Computed values

With HSE06, we obtain for CaCo2Mn4O12 [#5] a computed lowest direct bandgap of 3.52 eV. With HSE06, we obtain for TlCu7S4 [P4/n] a computed lowest direct bandgap of 1.83 eV, a computed E_gap with SO coupling of 1.57 eV and a computed smallest direct gap including spin–orbit coupling (SOC) of 1.76 eV. Calculations on CdRb2Se4Zn2 [#12] with HSE06 yield a computed lowest direct bandgap of 2.34 eV and a computed E_gap with SO coupling of 2.34 eV. Calculations on CsNaPtP2 [Cmcm] with HSE06 yield a computed lowest direct bandgap of 1.16 eV, a computed E_gap with SO coupling of 0.92 eV and a computed smallest direct gap including spin–orbit coupling (SOC) of 1.11 eV. With HSE06, we obtain for CaF4Na [#12] a computed lowest direct bandgap of 2.69 eV. With r²SCAN+rVV10, we obtain for GaRhSe3 [#62] a computed lowest direct bandgap of 1.37 eV. Calculations on Fe9O16Ti3 [#2] with HSE06 yield a computed lowest direct bandgap of 1.68 eV. With HSE06, we obtain for o-BH4Li a computed lowest direct bandgap of 8.43 eV and a computed E_gap with SO coupling of 8.43 eV. Calculations on Ag2Cl4LiRb [#23] with HSE06 yield a computed lowest direct bandgap of 4.00 eV and a computed E_gap with SO coupling of 2.90 eV. Calculations on Ba3NpO6 [#12] with HSE06 yield a computed lowest direct bandgap of 4.16 eV. Calculations on AgAs4Bi6O20 [#2] with HSE06 yield a computed lowest direct bandgap of 2.05 eV and a computed E_gap with SO coupling of 1.88 eV. With HSE06, we obtain for Br6KNaTh [#163] a computed lowest direct bandgap of 5.68 eV, a computed E_gap with SO coupling of 5.53 eV and a computed smallest direct gap including spin–orbit coupling (SOC) of 5.53 eV. With r²SCAN+rVV10, we obtain for AtBrGe [#156] a computed lowest direct bandgap of 1.99 eV, a computed E_gap with SO coupling of 1.48 eV and a computed smallest direct gap including spin–orbit coupling (SOC) of 1.51 eV. With HSE06, we obtain for PbFCl-type FLaSe a computed lowest direct bandgap of 1.99 eV, a computed E_gap with SO coupling of 1.82 eV and a computed smallest direct gap including spin–orbit coupling (SOC) of 1.82 eV. As measured, it has a band gap of 2.3 eV (powder, diffuse reflectance) and a band gap of 2.2 eV. Calculations on Na2CrTi2Se6 [P-1] with HSE06 yield a computed lowest direct bandgap of 1.26 eV. With HSE06, we obtain for FeAs2O [Pmc21] a computed lowest direct bandgap of 1.63 eV. Calculations on Pd3Se8Ta2 [#55] with r2SCAN yield a computed lowest direct bandgap of 0.97 eV and a computed E_gap with SO coupling of 0.78 eV. With HSE06, we obtain for Ba3MnS6Th [#167] a computed lowest direct bandgap of 2.75 eV and a computed E_gap with SO coupling of 2.74 eV. With r²SCAN+U, we obtain for CrF6FeTl [#9] a computed lowest direct bandgap of 3.29 eV and a computed E_gap with SO coupling of 2.47 eV. Calculations on Cl6GaNaPa [#163] with HSE06 yield a computed lowest direct bandgap of 3.39 eV. Calculations on AuF6Ta [#148] with HSE06 yield a computed lowest direct bandgap of 3.96 eV, a computed E_gap with SO coupling of 3.28 eV and a computed smallest direct gap including spin–orbit coupling (SOC) of 3.49 eV. With HSE06, we obtain for NpPu2Rb3S6 [#12] a computed lowest direct bandgap of 1.83 eV. Calculations on C14H12O3 [#2] with HSE06 yield a computed lowest direct bandgap of 4.04 eV and a computed E_gap with SO coupling of 4.04 eV. With r²SCAN+rVV10, we obtain for AgGa2ITe3 [#8] a computed lowest direct bandgap of 0.83 eV and a computed E_gap with SO coupling of 0.76 eV.